First-principles data

optPBE-vdW run on Sr4CaZn (P4/mmm, No. 123), -1.2% (001) biaxial strain finished: volume per atom = 42.8 Å³/atom
HSE run on V3Pd2Pt (P4/mmm), +2.4% uniaxial strain along [110] finished: computed E_gap = 0.00 eV
DFT-LDA run on nickelous oxide (Fm-3m, No. 225), +1.6% (001) biaxial strain (remark: not the ground state) finished: average DOS within approximately ±0.2 eV of the Fermi level = 0.914 states/eV per atom, mean Fermi velocity ⟨vF⟩ = 4.185 10⁵ m/s, largest atomic spin magnetic moment = 0.000 μB; vs measured: unstrained NiO (rhombohedrally distorted rocksalt, antiferromagnetic, Fm-3m): ordered moment = 1.9 μB (for Ni, 7.7 K, neutron powder diffraction)
r²SCAN run on RbIrAsO6 (P312, No. 149) finished: volume per atom = 15.6 Å³/atom
DFT-LDA run on Co5Si3 (Cmmm, No. 65) finished: average DOS within approximately ±0.2 eV of the Fermi level = 0.623 states/eV per atom, largest atomic spin magnetic moment = 0.000 μB
EAM (force field) run on WAu5Pd2 (Fmmm, No. 69) finished: volume per atom = 16.7 Å³/atom
GGA-PBEsol run on KAuCl4 (P21/c) finished: a-axis length = 8.768 Å, lattice parameter b = 6.330 Å, unit-cell parameter c = 12.09 Å, crystallographic density Dx = 3.761 g/cm^3, average nearest-neighbour interatomic distance = 2.438 Å, lattice angle β of the conventional cell = 96.00 °; vs measured: a = 8.619, b = 6.35, c = 12.169 Å (178 K, X-ray diffraction, on the paper's own axes), density = 3.75 g/cm³ (monoclinic)
HSE12s run on NpMn2Ge2 (I4/mmm) (remark: not the ground state) finished: computed E_gap = 0.00 eV
GGA-PBEsol run on lithium hydroselenide (Pmc21, No. 26) finished: computed min. direct gap = 2.478 eV
rev-vdW-DF2 run on α-As2Te3 (C2/m), +4.5% shear strain between [001] and [010] (remark: doubtful: the gap is so narrow that the bands may be inverted) finished: CBM effective mass = 0.17 mₑ; vs measured: unstrained As2Te3 (C2/m): electron mass = 0.36 m_e (300 K)
HSE run on CaCo2As2 (I4/mmm, No. 139) finished: total magnetic moment per atom = 0.38 μB/atom
r²SCAN run on Ni2Cu4Al9 (P-3m1, No. 164), at 5 GPa finished: a-axis length = 4.034 Å, unit-cell parameter c = 14.52 Å, crystallographic density Dx = 4.987 g/cm^3, average nearest-neighbour interatomic distance = 2.393 Å, minimum distance from Ni to its nearest neighbors = 2.367 Å, longest center-to-vertex distance in the Ni coordination polyhedron = 2.722 Å
GGA-PBEsol run on Al3PAs2 (I-4m2, No. 119) finished: harmonic mean of the directional hole effective masses = 0.268 mₑ, Hill-averaged shear modulus GH = 41.41 GPa, modulus of elasticity (Hill average) = 105.3 GPa, elastic modulus C11 = 140.7 GPa, elastic modulus C12 = 32.37 GPa
MS0 run on K3In2Br5 (I4/mmm, No. 139) finished: harmonic mean of the directional hole effective masses = 0.449 mₑ
r²SCAN run on TbPtBi (F-43m, No. 216), constrained to the TbPtSb lattice finished: average DOS within approximately ±0.2 eV of the Fermi level = 0.068 states/eV per atom, spin polarization around the Fermi energy = -66.92 %, largest atomic spin magnetic moment = 5.864 μB
SG4 run on NaBa4Ta3O12 (Im-3m, No. 229) finished: computed E_gap = 3.08 eV